| Crystal | Space group | Case | Theory | Result | experiment |
|---|---|---|---|---|---|
| rutile germanium oxide | - | - | GW (G0W0 from PBE) | calculated energy band gap 3.70 eV | band gap 4.6 eV (rutile, single crystal, spectroscopic ellipsometry) |
| rocksalt rubidium bromide | - | - | PBEsol | bulk elastic modulus 14 GPa | bulk modulus 16 GPa (4.2 K) |
| delafossite CuGaO2 | R-3m | +2.4% uniaxial strain along [0001] | MS2 | conduction-band effective mass 0.44 m₀ | - |
| Laves phase Bi2K | - | - | PET-OMAD-S (machine-learned potential) | bulk elastic modulus 30 GPa | - |
| B2 titanium monoaluminide | - | - | PBEsol | calculated energy band gap 0.00 eV | TiAl (phase not stated): band gap 0 eV (metallic, no gap) |
| LiBSiO4 | No. 82 | +1.6% biaxial strain parallel to (001) | PET-OMAD-S (machine-learned potential) | Tr(κ_L)/3 at 300 K 16.33 W/mK; κ_L perpendicular to c at 300 K 17.64 W/mK; lattice thermal conductivity parallel to c (300 K) 13.73 W/mK; average lattice thermal conductivity of the isotopically pure crystal at 300 K 16.60 W/mK | - |
| NbWC | No. 160 | keeping the WMoC lattice | PBEsol | ρλ figure of merit for basal-plane transport 7.124 10⁻¹⁶ Ω m²; ρλ along the c-axis 7.327 10⁻¹⁶ Ω m² | - |
| AlMg | No. 227 | - | PBEsol | near-Fermi-level density of states (DOS, window half-width ≈ 0.2 eV) 0.422 states/eV per atom; mean Fermi speed 9.977 10⁵ m/s | - |
| Ag2BC2 | No. 139 | - | LDA | formation energy 1.24 eV/atom | - |
| CaF2-type platinum dialuminide | - | +3% biaxial strain parallel to (110) | r2SCAN | calculated energy band gap 0.00 eV | unstrained PtAl2 (Fm-3m): band gap 0 eV (a metal, no gap) |
| Zn2CdSSe2 | No. 119 | - | PBEsol | conduction-band effective mass 0.10 m₀ | - |
| NiRuWTi | No. 216 | - | rSCAN | near-Fermi-level density of states (DOS, window half-width ≈ 0.2 eV) 0.943 states/eV per atom; mean Fermi speed 2.265 10⁵ m/s | - |
| NaCl (common salt) | - | - | GW (G0W0 from PBE) | calculated energy band gap 8.02 eV | band gap 8.97 eV |
| TaSiC2 | No. 160 | - | PBEsol | length of lattice vector a 3.188 Å; unit-cell edge length c 16.56 Å; crystallographic density D_x 7.966 g/cc; average nearest-neighbour interatomic distance 1.955 Å | - |
| WC-type molybdenum monophosphide | - | ε_[0001] = +0.8%, uniaxial | PW91 | cell volume per atom 14.7 Å3/atom | unstrained MoP (P-6m2): volume 14.35 Å³/atom (diffraction) |
| WTaHf2N2 | No. 99 | - | PBE | cell volume per atom 14.5 Å3/atom | - |
| NbTiN2 | No. 187 | keeping the TiMoN2 lattice | PBEsol | average nearest-neighbour interatomic distance 2.132 Å; ⟨d_NN⟩ (Nb site, 6-fold coordination) 2.166 Å | - |
| B32 GaLi | - | -3% biaxial strain parallel to (001) | vdW-DF2 | mean Fermi speed 6.592 10⁵ m/s; elastic strain energy 3.017 meV atom⁻¹; avg. in-plane stress (+ = tension) -0.947 GPa | - |
| GaAs (gallium monoarsenide) | - | shear strain of +2.25% between the [110] and [001] directions | HSE06@PBE | calculated lowest direct bandgap 1.020 eV | unstrained GaAs (sphalerite, F-43m): band gap 1.43 eV (at Γ) |
| BN (boron nitride) | No. 42 | -1% biaxial strain parallel to (010) | GW (G0W0 from PBEsol) | calculated lowest direct bandgap 6.353 eV | BN (hexagonal (h-BN), P63/mmc): smallest direct gap 6.4 eV (film, 300 K, photocurrent spectroscopy) |
| cubic diamond (carbon) | - | - | PET-OMAD-S (machine-learned potential) | Voigt–Reuss–Hill shear modulus 471.1 GPa; Young's modulus (Voigt–Reuss–Hill average) 1031 GPa; elastic stiffness c11 960.4 GPa; elastic stiffness c12 155.8 GPa; elastic stiffness c44 523.4 GPa; maximum phonon frequency at Γ (simulation cell) 1272 cm⁻¹ | shear modulus 533.4 GPa (diamond), Young's modulus 1000 GPa (diamond, 298 K), C11 1076 GPa (diamond, 300 K), C12 125 GPa (cubic, single crystal), C44 550 GPa (diamond) |
| Co2ZrSi2 | No. 69 | - | PET-OMAD-S (machine-learned potential) | Debye temperature from elastic wave velocities 558.8 K | - |
| MoVTiC2 | No. 160 | - | PBEsol | lowest optical phonon frequency at Γ (imaginary shown as negative) 156.3 cm⁻¹; ρ_ab (phonon-limited, 300 K) 19.91 micro-ohm cm; 300 K lattice-scattering resistivity along c 19.14 micro-ohm cm; total EPC strength λ 0.331; electron mean free path at 300 K 7.589 nm | - |
| LiKTe | No. 129 | under 1 GPa | PBEsol | conduction-band effective mass 0.24 m₀ | - |